DFT results

DFT (PBE) gives Hf substituting for Ti (14-fold site) in Ti [Cmmm] (under +3% of biaxial strain in the (10-10) plane, 4.17% Hf) a length of lattice vector a of 4.717 angstrom, a unit-cell edge length b of 7.831 angstrom, a unit-cell edge length c of 2.916 angstrom, an average distance from the impurity site to the 14 nearest atoms of 3.048 angstrom and an atomic volume change ΔΩ/Ω_0 of 0.681 %. DFT-LDA predicts that the (110) surface of stishovite (SiO2) [P42/mnm] (8.8 Å film) has an ionization energy of 8.00 eV. Experiment gives SiO2 (amorphous) an ionisation energy of 9.4 eV. HSE06@PBE gives Te substituting for S (Te_S) (site 2 of 2) in molybdenum sulfide selenide [C2/m] (1 in 8) a calculated max. energy gap near E_F of 1.179 eV and a calculated ε(lowest unoccupied) − ε(highest occupied) of 1.179 eV. In the lab, MoSeS (P3m1) shows an optical gap of 1.78 eV (film, 1 layer, 0 K, photoluminescence of the neutral exciton). DFT (PBE) predicts that the (100) face of permingeatite (Cu3SbSe4) (14.3 Å film) has a DOS near E_F (about ±0.2 eV) of 0.586 states/eV per atom. DFT (PBE) gives Sr2SnTiO6 [P4mm] a density of 5.505 g cm⁻³, a ⟨d_NN⟩ of 2.107 angstrom, a length of lattice vector a of 5.672 angstrom, a unit-cell edge length c of 4.105 angstrom and an average distance d_avg from Sr to the 12 nearest atoms of 2.862 angstrom. DFT-LDA predicts that cesium monoxide [R-3m] (remark: doubtful: it relaxed to a cell whose proportions differ from the given one's by over 8%) has an enthalpy of formation of -1.48 eV atom⁻¹. As measured, it has a formation enthalpy of -82.1 kcal/mol, or -1.19 eV/atom (298 K). MACE-MPA-0 (machine-learned potential) gives CoPt3Cu2 [P3m1] a Hill shear modulus of 74.48 GPa, a VRH Young's modulus of 199.3 GPa, a single-crystal elastic constant C11 of 343.6 GPa, a single-crystal elastic constant C12 of 158.8 GPa, a single-crystal elastic constant C13 of 131.4 GPa and a single-crystal elastic constant C33 of 317.9 GPa. DFT (PBEsol) gives SiGeO4 [C2221] an enthalpy of formation of -2.24 eV atom⁻¹.